DFT results

r2SCAN meta-GGA gives BaSr2Al2N4 (Pnna, #52) a formation energy with respect to competing phases of 15 meV/atom.
HSE06 hybrid DFT predicts that kagome-staircase nickel orthovanadate has a calculated energy band gap of 4.04 eV. Experiment gives it a band gap of 2.29 eV (Kagome staircase, single crystal, 300 K, optical absorption).